DFT results

compound & space group & system & method & remark & result & measured \\
\hline
Sr3Ir2O7 & Ccce & +2% uniaxial strain along [100] & r2SCAN & - & a-axis length 5.612 Å; unit-cell edge length b 20.88 Å; c 5.447 Å; density 7.902 g/cm3; average nearest-neighbor distance ⟨dNN⟩ 2.121 Å; shortest O–neighbor distance in the first coordination shell 2.006 Å & Sr3Ir2O7 (orthorhombic Ruddlesden-Popper n=2, Bbeb, Ccce): a = 5.511, b = 5.512, c = 20.883 Å (single crystal, 295 K, Bbeb setting, synchrotron single-crystal x-ray diffraction, on the paper's own axes) \\
ordered Sc0.625In0.25Ga0.125N & Cm, no. 8 & +1.5% uniaxial strain along [100] & PBEsol & - & a-axis length 21.17 Å; unit-cell edge length b 3.171 Å; c 5.487 Å; density 5.766 g/cm3; average nearest-neighbor distance ⟨dNN⟩ 2.218 Å; shortest N–neighbor distance in the first coordination shell 2.161 Å & - \\
Al2CuNi & Imm2, no. 44 & - & PBEsol & - & a-axis length 2.748 Å; unit-cell edge length b 7.772 Å; c 4.736 Å; density 5.787 g/cm3; average nearest-neighbor distance ⟨dNN⟩ 2.479 Å; shortest Ni–neighbor distance in the first coordination shell 2.474 Å & - \\
InAlSc4N6 & C2/m, no. 12 & -0.5% uniaxial strain along [010] & PBEsol & - & a-axis length 5.474 Å; unit-cell edge length b 9.321 Å; c 5.466 Å; density 5.128 g/cm3; average nearest-neighbor distance ⟨dNN⟩ 2.158 Å; shortest N–neighbor distance in the first coordination shell 2.072 Å & - \\
CaRbBr2I & Pmma, no. 51 & -2.4% uniaxial strain along [001] & PBE & - & a-axis length 8.570 Å; unit-cell edge length b 5.716 Å; c 8.290 Å; density 3.372 g/cm3; average nearest-neighbor distance ⟨dNN⟩ 3.076 Å; shortest Rb–neighbor distance in the first coordination shell 3.689 Å & - \\
SnWO5 & Pmc21 & +0.8% biaxial strain in the (100) plane & PBE & - & a-axis length 3.771 Å; unit-cell edge length b 6.254 Å; c 10.93 Å; density 4.931 g/cm3; average nearest-neighbor distance ⟨dNN⟩ 1.886 Å; shortest W–neighbor distance in the first coordination shell 1.810 Å & - \\
NiCo2Ru6Nb3 & Pmm2, no. 25 & at 4 GPa & PBE & - & a-axis length 3.805 Å; unit-cell edge length b 3.825 Å; c 11.29 Å; density 10.73 g/cm3; average nearest-neighbor distance ⟨dNN⟩ 2.653 Å; shortest Ru–neighbor distance in the first coordination shell 2.617 Å & - \\
La2Mn2SnO9 & C2/m & - & PBE+U & - & a-axis length 17.18 Å; unit-cell edge length b 6.135 Å; c 7.621 Å; β (conventional cell) 112.7 degrees & - \\
ordered Hf0.5Ti0.5N & Pmmn, no. 59 & at 4.5 GPa & PBE & - & a-axis length 3.045 Å; unit-cell edge length b 5.274 Å; c 5.237 Å; density 10.04 g/cm3; average nearest-neighbor distance ⟨dNN⟩ 2.172 Å; shortest Hf–neighbor distance in the first coordination shell 2.216 Å & - \\
Fe4Mn & I4/mmm, no. 139 & - & PBE & doubtful & a-axis length 2.446 Å; c 18.93 Å; density 8.160 g/cm3; average nearest-neighbor distance ⟨dNN⟩ 2.446 Å; shortest Mn–neighbor distance in the first coordination shell 2.446 Å; longest Mn bond length in the first coordination shell 2.489 Å & - \\
FeCoPt & C2/m & +1% biaxial strain in the (100) plane & PBEsol & - & a-axis length 8.557 Å; unit-cell edge length b 2.668 Å; c 7.388 Å; density 13.47 g/cm3; average nearest-neighbor distance ⟨dNN⟩ 2.569 Å; shortest Fe–neighbor distance in the first coordination shell 2.556 Å & - \\
ordered Mg0.5Zn0.5H2O2 & P2/m, no. 10 & -1.2% biaxial strain in the (100) plane & PBE+D3(BJ) & - & a-axis length 4.599 Å; unit-cell edge length b 3.145 Å; c 5.442 Å; density 3.327 g/cm3; average nearest-neighbor distance ⟨dNN⟩ 1.197 Å; shortest H–neighbor distance in the first coordination shell 0.972 Å & - \\
WZrN2 & P-6m2, no. 187 & +3% uniaxial strain along [0001] & PBE & - & a-axis length 2.952 Å; c 5.956 Å; density 11.20 g/cm3; average nearest-neighbor distance ⟨dNN⟩ 2.206 Å; shortest W–neighbor distance in the first coordination shell 2.145 Å; longest W bond length in the first coordination shell 2.145 Å & - \\
NbWMo2S8 & Pmm2 & -2% biaxial strain in the (010) plane & r²SCAN+D3(BJ) & - & a-axis length 3.146 Å; unit-cell edge length b 12.28 Å; c 5.459 Å; density 5.707 g/cm3; average nearest-neighbor distance ⟨dNN⟩ 2.397 Å; shortest S–neighbor distance in the first coordination shell 2.389 Å & - \\
PbFe2BaO6 & P4/mmm, no. 123 & -0.8% biaxial strain in the (001) plane & PBEsol & - & a-axis length 3.835 Å; c 7.758 Å; density 8.037 g/cm3; average nearest-neighbor distance ⟨dNN⟩ 2.079 Å; shortest Ba–neighbor distance in the first coordination shell 2.712 Å; longest Ba bond length in the first coordination shell 2.758 Å & - \\
8H-carborundum & P63mc, no. 186 & started as P63mc & PBEsol & - & a-axis length 3.081 Å; c 20.15 Å; density 3.216 g/cm3; average nearest-neighbor distance ⟨dNN⟩ 1.887 Å; minimum Si–neighbor distance d_min 1.886 Å & a = 3.078, c = 20.108 Å (8H); SiC (alpha, wurtzite, P63mc): density = 3.21 g/cm³ (300 K) \\
manganese(IV) oxide (MnO2) & P42nm, no. 102 & +0.5% uniaxial strain along [110] & r2SCAN & - & a-axis length 4.400 Å; c 2.853 Å; density 5.227 g/cm3; average nearest-neighbor distance ⟨dNN⟩ 1.862 Å; shortest Mn–neighbor distance in the first coordination shell 1.860 Å; longest Mn bond length in the first coordination shell 1.903 Å & unstrained MnO2 (phase not stated): density = 4.83 g/cm³ (293 K) \\
klockmannite cupric selenide & - & - & PBEsol & - & a-axis length 3.960 Å; c 17.19 Å; density 6.083 g/cm3; average nearest-neighbor distance ⟨dNN⟩ 2.347 Å; shortest Cu–neighbor distance in the first coordination shell 2.286 Å; longest Cu bond length in the first coordination shell 2.439 Å & a = 3.93, c = 17.22 Å (klockmannite), density = 5.99 g/cm³ (298 K) \\
Eu2InSi2 & P4/mbm & - & PBE+U & - & a-axis length 7.336 Å; c 4.727 Å & - \\
ordered Mg0.5Cd0.5Se & P3m1, no. 156 & - & PBEsol & - & a-axis length 4.265 Å; c 20.72 Å; density 4.497 g/cm3; average nearest-neighbor distance ⟨dNN⟩ 2.594 Å & - \\
FeTlCs2F6 & Fm-3m, no. 225 & - & LDA & - & a-axis length 8.968 Å; density 5.895 g/cm3; average nearest-neighbor distance ⟨dNN⟩ 2.241 Å & a = 9.222 Å (cubic elpasolite) \\
cubic BaTiO3 & Pm-3m & - & PBE & - & a-axis length 4.033 Å; density 5.902 g/cm3; average nearest-neighbor distance ⟨dNN⟩ 2.184 Å; shortest O–neighbor distance in the first coordination shell 2.017 Å; longest O bond length in the first coordination shell 2.017 Å & a = 4.012 Å (cubic perovskite, above 200 C), density = 6 g/cm³ (cubic perovskite, approximate) \\
V3YSr2O9 & P1, no. 1 & - & PBE+U & - & a-axis length 5.556 Å; unit-cell edge length b 5.571 Å; c 6.785 Å & - \\
ordered W0.5Mo0.5S0.25Te1.75 & - & 2D form & PBE+D3(BJ) & - & a-axis length 3.399 Å; unit-cell edge length b 6.281 Å; average nearest-neighbor distance ⟨dNN⟩ 2.661 Å; thickness between the outermost atoms 10.71 Å; shortest S–neighbor distance in the first coordination shell 2.395 Å; longest S bond length in the first coordination shell 2.402 Å & - \\
alpha-Ti3C2Si & - & -1.5% biaxial strain in the (0001) plane & PBE & - & a-axis length 3.026 Å; c 17.89 Å; density 4.581 g/cm3; average nearest-neighbor distance ⟨dNN⟩ 2.197 Å; shortest Ti–neighbor distance in the first coordination shell 2.077 Å; longest Ti bond length in the first coordination shell 2.172 Å & unstrained Ti3C2Si (P63/mmc): a = 3.07, c = 17.67 Å, density = 4.52 g/cm³ (theoretical (X-ray) density) \\
HfZrSnS6 & P3m1 & +0.75% biaxial strain in the (0001) plane & PBE+D3(BJ) & - & a-axis length 3.659 Å; c 17.21 Å; density 4.831 g/cm3; average nearest-neighbor distance ⟨dNN⟩ 2.564 Å; shortest Hf–neighbor distance in the first coordination shell 2.549 Å; longest Hf bond length in the first coordination shell 2.549 Å & - \\
MnTiPb2O6 & P4/mmm, no. 123 & +1% biaxial strain in the (001) plane & PBE & - & a-axis length 3.974 Å; c 7.734 Å; density 8.336 g/cm3; average nearest-neighbor distance ⟨dNN⟩ 2.105 Å; shortest Mn–neighbor distance in the first coordination shell 1.885 Å; longest Mn bond length in the first coordination shell 1.987 Å & - \\
VNb2N3 & P-6m2, no. 187 & at 8 GPa & LDA & - & a-axis length 2.836 Å; c 8.242 Å; density 8.064 g/cm3; average nearest-neighbor distance ⟨dNN⟩ 2.120 Å; shortest V–neighbor distance in the first coordination shell 2.068 Å; longest V bond length in the first coordination shell 2.068 Å & - \\
Fe5Rh4Co & P4/m & - & PBE & - & a-axis length 6.644 Å; c 2.989 Å; density 9.438 g/cm3; average nearest-neighbor distance ⟨dNN⟩ 2.543 Å & - \\
rutile vanadium(IV) oxide & P42/mnm, no. 136 & - & PBE & - & a-axis length 4.588 Å; c 2.843 Å; density 4.603 g/cm3; average nearest-neighbor distance ⟨dNN⟩ 1.925 Å; shortest V–neighbor distance in the first coordination shell 1.925 Å; longest V bond length in the first coordination shell 1.946 Å & a = 4.53, c = 2.869 Å (rutile, high-temperature tetragonal phase), density = 4.65 g/cm³ (C4 (rutile type)) \\
ordered Zr0.5Ti0.5Si & Pmc21, no. 26 & - & r2SCAN & - & a-axis length 3.717 Å; unit-cell edge length b 5.170 Å; c 6.796 Å; density 4.966 g/cm3; average nearest-neighbor distance ⟨dNN⟩ 2.539 Å; shortest Ti–neighbor distance in the first coordination shell 2.661 Å & - \\
NbMo3S7Se & P3m1 & -0.5% biaxial strain in the (0001) plane & PBE+D3(BJ) & - & a-axis length 3.186 Å; c 24.17 Å; density 5.347 g/cm3; average nearest-neighbor distance ⟨dNN⟩ 2.423 Å; shortest Nb–neighbor distance in the first coordination shell 2.440 Å; longest Nb bond length in the first coordination shell 2.442 Å & - \\